At the AM05+SOC level, L12 Ni3Pd (space group No. 221) shows a net magnetization of 0.60 μB per atom. Experimentally, Ni0.75Pd0.25 (alloy, Fm-3m) has a saturation moment per atom of 0.59 μB.
At the DFT-r2SCAN level, Mn2NiPt9 (space group No. 164) (+1.6% equibiaxial strain in (0001)) shows a net magnetization of 0.91 μB per atom.
According to r²SCAN+SOC, Mn3Si (space group P4/mmm) has a net magnetization of 0.00 μB per atom.
At the DFT-PBEsol level, V2Cu3Pd3 (space group C222) (remark: not the ground state) shows a net magnetization of 0.23 μB per atom.
According to TM, Mn6GaSn2Si3 (space group No. 65) has a net magnetization of 0.82 μB per atom.
At the DFT-r2SCAN level, Sr2Fe2OS2Cl2 (space group No. 139) (uniaxially strained by +2% along [001]) shows a net magnetization of 0.89 μB per atom.
According to DFT-r2SCAN, Fe7Ga (space group No. 139) (-1.5% equibiaxial strain in (110)) has a net magnetization of 2.22 μB per atom.
According to DFT-PBEsol, Cr3CoSn2 (space group No. 99) has a net magnetization of 0.76 μB per atom.
According to r²SCANh, CaMo2O4 (space group No. 141) has a net magnetization of 0.00 μB per atom.
At the optB86b-vdW level, RbCeS2 (space group R-3m) shows a net magnetization of 0.25 μB per atom.
According to DFT-HSE06, MnSb2O6 (manganese antimonate) (space group No. 162) has a net magnetization of 0.56 μB per atom. Experimentally, it has a saturation moment per atom of 0.5444 μB (powder, in a saturating field, 2.4 K, pulsed-field magnetisation up to 25 T).
At the DFT (LDA) level, SrRuTeO6 (space group P312) (-0.8% uniaxial strain along [0001]) shows a net magnetization of 0.22 μB per atom.
At the DFT-r2SCAN level, RhAu (space group I41/amd) (on the lattice of RhPt) shows a net magnetization of 0.52 μB per atom.
According to DFT-PBEsol, MnZnP2O7 (space group No. 5) has a net magnetization of 0.45 μB per atom.
According to PBEsol+SOC, Zr3FeRh2 (space group No. 123) has a net magnetization of 0.11 μB per atom.
According to DFT-HSE06, NaLa2FeO6 (space group No. 148) has a net magnetization of 0.30 μB per atom.
According to DFT (LDA), CoNi3Cu2 (space group No. 156) has a net magnetization of 0.50 μB per atom.
According to AM05, theta-manganese mononitride (space group No. 139) (uniaxially strained by -3% along [110]) has a net magnetization of 0.00 μB per atom.
According to DFT-HSE06, LaCo2Ga2B (space group No. 123) has a net magnetization of 0.35 μB per atom.
According to DFT (LDA), RbOsF6 (space group No. 166) (in the CsOsF6 lattice) has a net magnetization of 0.38 μB per atom.
According to DFT (LDA), Fe2PtPd (space group No. 123) (+2.4% equibiaxial strain in (001)) has a net magnetization of 1.59 μB per atom.
According to DFT-PBEsol, CoAs2O6 (space group P-31m) (remark: not the ground state) has a net magnetization of 0.33 μB per atom.
According to vdW-DF2, Sr2YFeO6 (space group No. 225) (remark: not the ground state) has a net magnetization of 0.30 μB per atom.
At the DFT-r2SCAN level, Mn3Pd (space group Pm-3m) shows a net magnetization of 2.83 μB per atom.
At the AM05 level, Y2CrN (space group No. 12) shows a net magnetization of 1.02 μB per atom.
According to DFT-PBEsol, CrCoPt2 (space group No. 123) (remark: doubtful) has a net magnetization of 0.28 μB per atom.
At the DFT-PBEsol level, LaCoNiAs2 (space group No. 119) (uniaxially strained by -1% along [001]) shows a net magnetization of 0.12 μB per atom.
At the rSCAN level, YCr2Ga2C (space group No. 123) shows a net magnetization of 0.56 μB per atom.
At the DFT-r2SCAN level, Gd3GaO (space group No. 221) (remark: not the ground state) shows a net magnetization of 4.44 μB per atom.
At the DFT-r2SCAN level, MnCo4 (space group No. 87) shows a net magnetization of 2.14 μB per atom.
According to DFT-HSE06, Cd2Gd2NiPtGe4 (space group No. 21) has a net magnetization of 1.41 μB per atom.
At the HISS level, Fe2Pd2Al (space group No. 166) (in the Fe2Co2Al lattice) shows a net magnetization of 1.30 μB per atom.